Computed values

## SnSi3O8 [Cmmm, No. 65]
r²SCAN results
V/N: 8.8 A^3/atom

## W4S5Se3 [P3m1, No. 156]
PBE+D3(BJ) results
V/N: 18.3 A^3/atom

## SrPbZr2O6 [P4/mmm, No. 123]
r²SCAN results
V/N: 14.3 A^3/atom

## KLaRu2O6 [I-42m], -1.5% biaxial strain in the (001) plane
PBEsol results
V/N: 11.7 A^3/atom

## ReNi4 [I4/m, No. 87]
MACE-MPA-0 (machine-learned potential) results
V/N: 11.7 A^3/atom

## hexagonal gallium nitride
PET-MAD-S 1.6 (machine-learned potential) results
V/N: 11.4 A^3/atom
lab value: volume = 11.52 Å³/atom (diffraction)

## Ga4PN3 [P-43m, No. 215]
AM05 results
V/N: 13.5 A^3/atom

## 2H-SiC [P63mc]
MS2 results
V/N: 10.4 A^3/atom
lab value: volume = 10.34 Å³/atom (diffraction)

## ditungsten nitride [P-31m, No. 162], under biaxial strain of -2% in the (0001) plane
PET-OMat-S (machine-learned potential) results
V/N: 12.3 A^3/atom

## wurtzite ZnS [P63mc], +2.4% uniaxial strain along [11-20]
PW91 results
V/N: 20.3 A^3/atom
lab value: unstrained ZnS (P63mc): volume = 19.81 Å³/atom (diffraction)

## GeSi7 [Cm, No. 8]
GFN1-xTB (tight binding) results
V/N: 22.3 A^3/atom

## GaBNSb [R3m, No. 160], under 6 GPa
PBEsol results
V/N: 14.3 A^3/atom

## LiSe2O2Cl [Imm2, No. 44]
PBE+D3(BJ) results
V/N: 21.8 A^3/atom

## WTiV2O8 [C2/m, No. 12], uniaxial strain ∥ [100]: +1.5%
PBE results
V/N: 10.7 A^3/atom

## FePt [R-3m]
PET-OMat-S (machine-learned potential) results
V/N: 14.1 A^3/atom
lab value: FePt (P4/mmm): volume = 13.80 Å³/atom (diffraction)

## ThIrCd [P-62m, No. 189]
PBEsol results
V/N: 21.7 A^3/atom

## InGa3Al2N6 [Cm, No. 8], under biaxial strain of -1.5% in the (010) plane
PBEsol results
V/N: 11.4 A^3/atom

## Sr2HfTiO6 [Amm2, No. 38]
SevenNet-l3i5 (machine-learned potential) results
V/N: 13.4 A^3/atom

## In2TeSe [P4/mmm, No. 123], under 6 GPa
r²SCAN results
V/N: 23.6 A^3/atom

## beta-tin nitride [P63/m, No. 176], under biaxial strain of -1% in the (11-20) plane
LDA results
V/N: 15.7 A^3/atom

## ScSbSe2Te [R3m, No. 160], uniaxial strain ∥ [1-100]: +0.75%
r²SCAN+rVV10 results
V/N: 27.4 A^3/atom

## LaAs2FeO6 [R3m, No. 160]
PBEsol results
V/N: 16.7 A^3/atom

## Sn3GeSi2N8 [Pm, No. 6], under 6 GPa
r²SCAN results
remark: doubtful: the cell may not be fully relaxed
V/N: 12.9 A^3/atom

## Co5Cu [P-6m2, No. 187], under biaxial strain of +3% in the (0001) plane
MEAM (force field) results
V/N: 11.6 A^3/atom

## Zn2SeTe [P3m1, No. 156]
PBEsol results
V/N: 25.2 A^3/atom

## Li2SnN2 [P-3m1, No. 164], uniaxial strain ∥ [0001]: +1.5%
PBEsol results
V/N: 10.1 A^3/atom

## L11 PtCu [R-3m, No. 166]
PBEsol results
V/N: 13.5 A^3/atom

## TaNb2N3 [P21/m], -1% uniaxial strain along [001]
PET-OMat-S (machine-learned potential) results
V/N: 10.9 A^3/atom

## Sc3SbTe6 [R3m, No. 160]
r²SCAN+D3(BJ) results
V/N: 30.6 A^3/atom

## Ni2SbBr [P-4m2, No. 115]
PBEsol results
V/N: 19.8 A^3/atom

## zinc germanium nitride [R3m, No. 160], under 15 GPa
vdW-DF-cx results
V/N: 10.9 A^3/atom
lab value: ZnGeN2 (Pna21) at ambient pressure: volume = 11.40 Å³/atom (diffraction)

## titanium dioxide [P3121, No. 152]
rigid-ion Morse (force field) results
V/N: 19.2 A^3/atom
lab value: TiO2 (P42/mnm): volume = 10.41 Å³/atom (diffraction)